* 15R-ZnS: PBEsol atomic volume 19.2 Å^3/atom [experiment: volume = 19.85 Å³/atom (15-layer polytype, diffraction)]
* RbVCrO₆ in Imma, at 4 GPa: PBE calculated Eg^dir 1.056 eV
* InGa₃Se₄ in P3m1: LDA effective mass of electrons 0.08 mₑ
* YSc₂N₃ in Cmcm, -0.75% uniaxial strain along [010]: PBE atomic volume 14.7 Å^3/atom
* Rb2Sn2O3 in R-3m, -0.5% biaxial strain in the (0001) plane: PBE out-of-plane strain normal to (0001) 0.122 %
* LaB₆ in Pm3̄m, -1.5% uniaxial strain along [001]: r²SCAN DOS within ~0.2 eV of EF 0.121 states/eV per atom, energy relative to the unstrained structure 3.697 meV per atom, uniaxial stress (+ tensile, − compressive) -7.632 GPa
* ReRu₃ in P6₃/mmc, +2.25% biaxial strain in the (10-10) plane, other dimensions held: PET-OMAD-S (machine-learned potential) energy relative to the unstrained structure 31.21 meV per atom, average in-plane normal stress (+ tensile, − compressive) 15.40 GPa
* cubic ZrN, +2% biaxial strain in the (001) plane, other dimensions held: LDA DOS within ~0.2 eV of EF 0.333 states/eV per atom, mean Fermi velocity ⟨vF⟩ 10.13 10⁵ m/s, energy relative to the unstrained structure 19.47 meV per atom, average in-plane normal stress (+ tensile, − compressive) 12.61 GPa
* W₃MoSe₈ in P6̄m2: HSE06@PBE calculated Eg 1.34 eV
* Ti in Fm3̄m: RPBE DOS within ~0.2 eV of EF 1.765 states/eV per atom, mean Fermi velocity ⟨vF⟩ 3.263 10⁵ m/s, Voigt–Reuss–Hill shear modulus 37.81 GPa, aggregate Young's modulus Y (VRH) 100.9 GPa, elastic modulus C11 127.3 GPa, elastic modulus C12 88.03 GPa [experiment: Ti (P63/mmc): shear modulus = 44.8 GPa (polycrystal, annealed); Ti (alpha, P63/mmc): Young's modulus = 105 GPa (polycrystal)]
* NaMgHBr₂ in Pmmm, at 1 GPa: PBEsol largest H–ligand distance in the first coordination shell 1.838 Å, ΔV/V0 -2.911 %
* rock-salt AgCl in Fm-3m, +1.6% biaxial strain in the (111) plane: PBE lowest optical-branch frequency at the BZ center (negative for an imaginary mode) 81.60 cm^-1